Computed values

Y<sub>3</sub>ZrO (space group Pm-3m, No. 221) by LAK -> density of states N(E) averaged over approximately E<sub>F</sub> ± 0.2 eV 1.385 states/eV per atom
C<sub>9</sub>H<sub>5</sub>F<sub>3</sub>MoO<sub>3</sub> (space group P1, No. 1), at 2 GPa by r²SCAN+D3(BJ) (remark: without LO-TO splitting) -> ω<sub>max</sub>(Γ) 3300 cm-1; vs experiment: C9H5F3MoO3 (P1) at ambient pressure: highest zone-centre phonon 3126 cm⁻¹ (ATR infrared spectroscopy)
C<sub>2</sub>H<sub>6</sub>Se<sub>6</sub> (space group P2<sub>1</sub>/c, No. 14), -0.5% uniaxial strain along [010] by HSE06+D3 -> calculated minimum direct band gap 1.414 eV, strain-induced change in total energy 0.033 meV/atom, uniaxial stress σ (positive in tension) -0.015 GPa
silicon mononitride (SiN) (space group Pnnm, No. 58), at 8 GPa by HSE -> calculated minimum direct band gap 3.154 eV
ordered Hf<sub>0.5</sub>Zr<sub>0.5</sub>Mo<sub>2</sub>O<sub>8</sub> (space group C2, No. 5) by GGA-PBEsol (remark: doubtful) -> directional harmonic mean hole mass ⟨1/m<sub>h</sub>*⟩⁻¹ 2.052 m_e
half-Heusler YNiBi (space group F-43m), +1% biaxial strain in the (001) plane by optB88-vdW -> lowest zone-center optical phonon frequency (negative if imaginary) 143.3 cm-1
Ni<sub>5</sub>AgCu<sub>4</sub>Al<sub>2</sub> (space group Cm, No. 8) by MACE-MPA-0 (machine-learned potential) -> average volume per atom 12.2 A^3/atom
PtPdGeSi (space group P4mm) by GGA-PBEsol -> average volume per atom 14.9 A^3/atom
La3Pd4Cu4 (space group Immm) by r²SCAN+D3(BJ)-ATM+SOC -> density of states N(E) averaged over approximately E<sub>F</sub> ± 0.4 eV 0.428 states/eV per atom
FePtPdNi (space group Pmm2) by MACE-MPA-0 (machine-learned potential) -> average volume per atom 13.8 A^3/atom
SrMgNiPdSi<sub>2</sub> (space group P2<sub>1</sub>/m, No. 11) by GGA-PBEsol -> density of states N(E) averaged over approximately E<sub>F</sub> ± 0.4 eV 0.452 states/eV per atom, energy per atom referenced to the P2/m atomic arrangement 0.522 meV/atom
Mg<sub>2</sub>CuScS<sub>4</sub> (space group Amm2, No. 38) by r²SCAN -> energy per atom referenced to the I-42m atomic arrangement 55.80 meV/atom
Fe<sub>3</sub>Au<sub>8</sub> (space group C2/m, No. 12) by HSE -> formation energy from the elements -0.07 eV/atom
PdIn (space group Cmcm) by r²SCAN -> density of states N(E) averaged over approximately E<sub>F</sub> ± 0.2 eV 0.330 states/eV per atom, G<sub>VRH</sub> 18.43 GPa, isotropic Young's modulus in the Voigt–Reuss–Hill (VRH) scheme 52.18 GPa, Poisson's ratio ν<sub>H</sub> in the Hill approximation 0.416, longitudinal wave velocity of the polycrystalline aggregate 3.762 km/s, transverse wave speed c<sub>T</sub> in a polycrystalline solid 1.428 km/s
Ga<sub>5</sub>N<sub>2</sub>P<sub>2</sub>As (space group Imm2, No. 44), +2% uniaxial strain along [010] by GGA-PBEsol (remark: doubtful) -> directional harmonic mean hole mass ⟨1/m<sub>h</sub>*⟩⁻¹ 0.139 m_e
Cu2InGaS4 (space group I-42m) by HSE -> formation energy from the elements -0.67 eV/atom
SrRuFeO<sub>6</sub> (space group P-31c, No. 163), -1.5% biaxial strain in the (0001) plane by r²SCAN (remark: doubtful: two programs disagree under PBEsol) -> strain-induced change in total energy 4.695 meV/atom
Cd<sub>3</sub>PbS<sub>2</sub>Te<sub>2</sub> (space group R3m, No. 160), on the lattice of Cd3HgS2Te2 by HISS+SOC -> calculated band gap E<sub>g</sub> 1.31 eV
Cu<sub>2</sub>PbSnSeTe<sub>3</sub> (space group Ama2, No. 40) by r²SCAN -> calculated band gap E<sub>g</sub> 0.56 eV
Ba<sub>2</sub>TiNbO<sub>6</sub> (space group P4/mmm, No. 123), +2.25% shear strain between [100] and [001] by r²SCAN+rVV10 -> density of states N(E) averaged over approximately E<sub>F</sub> ± 0.2 eV 0.212 states/eV per atom
Y<sub>6</sub>P<sub>3</sub>As<sub>2</sub>Bi (space group C2/m, No. 12) by PET-OMat-S (machine-learned potential) -> lowest zone-center optical phonon frequency (negative if imaginary) 65.22 cm-1
C<sub>2</sub>H<sub>7</sub>N<sub>3</sub>S<sub>2</sub> (space group P-1, No. 2) by rVV10 -> average electron effective mass 1.77 m_e
Rh5Pt (space group P-62m), on the lattice of Pd5Pt by GGA-PBEsol -> density of states N(E) averaged over approximately E<sub>F</sub> ± 0.2 eV 1.860 states/eV per atom, G<sub>VRH</sub> 87.05 GPa, isotropic Young's modulus in the Voigt–Reuss–Hill (VRH) scheme 229.4 GPa, elastic stiffness c11 393.7 GPa, elastic stiffness c12 127.6 GPa, elastic stiffness c13 136.1 GPa
Al3Ga4N4P3 (space group Imm2) by OFR2 (remark: doubtful: it includes the strain energy of another functional's geometry) -> formation energy from the elements -0.55 eV/atom